Calculated properties

Task: estimate the r2SCAN result for a 2D form of vanadium(III) oxide chloride (biaxial in-plane strain ε = +2.4%).
Answer: largest spin moment on one atom 1.883 μB, energy relative to the unstrained cell 10.53 meV/atom and mean in-plane stress, positive in tension 3.496 N/m

Q: What does r2SCAN give for PdRhMo6 in Pm-3?
A: The density of states within about 0.2 eV of the Fermi level is 1.153 states/eV per atom, the shear modulus (Hill average) is 84.96 GPa, the Young's modulus (Hill average) is 230.6 GPa, the elastic constant C11 is 490.6 GPa, the elastic constant C12 is 158.6 GPa and the elastic constant C44 is 52.36 GPa.

Task: estimate the r2SCAN+rVV10 result for BiSnS in C2/m (at p = 3 GPa).
Answer: longest distance from Sn to its first shell of neighbours 2.423 Å and change in volume -7.760 %

Task: estimate the BLYP result for CdF2 in Pnma (+3% biaxial strain in the (010) plane) (remark: doubtful).
Answer: hole mass (harmonic mean over directions) 6.475 m_e

Task: estimate the PBEsol result for Al4FeSc2Si2 in I4/mmm.
Answer: bulk modulus 106 GPa

Q: What does PBEsol give for CsCl-type YAl?
A: The bulk modulus is 68 GPa.

Q: What does PBEsol give for potassium cyanide in Cc (at p = 1.5 GPa) (remark: doubtful)?
A: The lattice constant b is 4.480 Å and the lattice constant c is 8.114 Å.

Task: estimate the r2SCAN result for NbNiGe2 in P4/nmm (ferromagnetic).
Answer: magnetic moment 0.1 μB/atom

Q: What does rVV10 give for C7H5NO5 in P-1 (+1.5% biaxial strain in the (001) plane)?
A: The volume is 10 Å³/atom.
Measurements on unstrained C7H5NO5 (P-1) find a volume of 10.21 Å³/atom (298 K, diffraction).

Task: estimate the PBEsol result for BaCuSF in P4/nmm.
Answer: volume 18 Å³/atom

Task: estimate the r2SCAN+D3(BJ)-ATM+SOC result for C12H10N2Te2 in P1 (remark: doubtful: the cell isn't fully relaxed).
Answer: hole mass (harmonic mean over directions) 6.199 m_e

Q: What does PET-OMat-S (machine-learned potential) give for MgCd4S3Se2 in C2/m?
A: The shear modulus (Hill average) is 33.75 GPa, the Young's modulus (Hill average) is 86.61 GPa, the Poisson's ratio (Hill average) is 0.283, the longitudinal speed of sound in a polycrystal is 4.447 km/s, the transverse speed of sound in a polycrystal is 2.446 km/s and the elastic Debye temperature is 292.2 K.

Task: estimate the SOGGA11-X result for stannite Cu2CdSiTe4 in I-42m (-3% biaxial strain in the (100) plane).
Answer: calculated band gap 2.9 eV

Q: What does mBJ give for carbon disulphide in P4_2/mnm (remark: doubtful)?
A: The electron effective mass is 1.77 m_e.

Q: What does PET-OMat-S (machine-learned potential) give for Pt3Co2IrMo2 in Pmm2?
A: The shear modulus (Hill average) is 106.9 GPa, the Young's modulus (Hill average) is 279.9 GPa, the Poisson's ratio (Hill average) is 0.309, the longitudinal speed of sound in a polycrystal is 4.954 km/s, the transverse speed of sound in a polycrystal is 2.606 km/s and the elastic Debye temperature is 357.2 K.

Task: estimate the mBEEF result for GeSb2Se2Te2 in R-3m (remark: doubtful: the average over energy may be far from the value at the Fermi level itself, and can even change the other way).
Answer: density of states within about 0.2 eV of the Fermi level 0.456 states/eV per atom